Simulation summary

## tetragonal hafnium(IV) oxide (HfO2) (P42/nmc, no. 137), -2% (001) biaxial strain
PBEsol results
mean clamped-ion dielectric constant: 4.978
n_avg (long-wavelength limit, mean over directions): 2.231
extraordinary minus ordinary refractive index: -0.070
observed: unstrained HfO2 (phase not stated): electronic permittivity = 4 (refractive index squared), refractive index = 1.95 (infrared)

## orthorhombic ordered Hf0.5Ti0.5Si (Pmc21, no. 26)
PBE results
volume: 16 Å3/atom

## trigonal Ag2InScO4 (P-3m1, no. 164)
GW (G₀W₀@PBE) results
computed minimum direct energy gap: 2.731 eV

## rhombohedral TiV2Si2C5 (R3m, no. 160)
MACE-MPA-0 (machine-learned potential) results
volume: 12 Å3/atom

## trigonal TaMoS2Te2 (P3m1, no. 156), 3 GPa
PBE+D3(BJ) results
mean density of states in a window of roughly ±0.2 eV centred on EF: 0.666 states/eV per atom

## zinc-blende Si0.5Ge0.5 (F-43m, no. 216)
MACE-MPA-0 (machine-learned potential) results
shear modulus (VRH average): 42.90 GPa
polycrystalline Young's modulus (Hill): 108.1 GPa
second-order elastic constant C11: 115.4 GPa
second-order elastic constant C12: 55.11 GPa
second-order elastic constant C44: 54.33 GPa
νH: 0.260

## NiFe (P4mm)
PW91 results
magnetic moment: 1.6 Bohr magnetons per atom
observed: Fe0.5Ni0.5 (alloy, Fm-3m): saturation moment per atom = 1.56 μB (single crystal, 300 K, disordered, volume magnetization)

## tetragonal FePt2Pd (P4/mmm, no. 123)
PET-OMat-S (machine-learned potential) results
volume: 15 Å3/atom

## Tl2InCl3 (Cmmm)
LDA results
computed minimum direct energy gap: 1.263 eV

## trigonal lanthanum lutetium oxide (LaLuO3) (P3m1, no. 156), -0.8% (0001) biaxial strain
MACE-MPA-0 (machine-learned potential) results
lowest optical-branch frequency at the BZ center (negative for an imaginary mode): 81.78 1/cm

## rhombohedral NdOF (R-3m), -4.5% biaxial strain in the (0001) plane
LDA results
largest on-site spin moment: 2.963 Bohr magnetons

## rhombohedral RbZn2BO3Cl2 (R32, no. 155)
r²SCAN results
ρ_calc: 2.939 g/cc
average nearest-neighbor distance: 1.912 Å
cell parameter a: 4.982 Å
c lattice constant: 27.28 Å
mean radius of the first coordination shell around the chlorine site: 2.256 Å
observed: a = 4.961, c = 27.221 Å (single crystal, 293 K, single-crystal X-ray diffraction)

## orthorhombic ordered In0.75Ga0.25P (Pmm2, no. 25), -1.5% (001) biaxial strain
PBE+D3(BJ) results
electron band mass: 0.07 m₀

## L12 AuCu3 (Pm-3m)
r²SCAN results
mean density of states in a window of roughly ±0.2 eV centred on EF: 0.251 states/eV per atom

## cubic V6PtSi (Pm-3, no. 200), -2.25% (001) biaxial strain
PBE results
volume: 13 Å3/atom

## ZrSSe, nanosheet
PBE results
electron affinity χ: 5.1 eV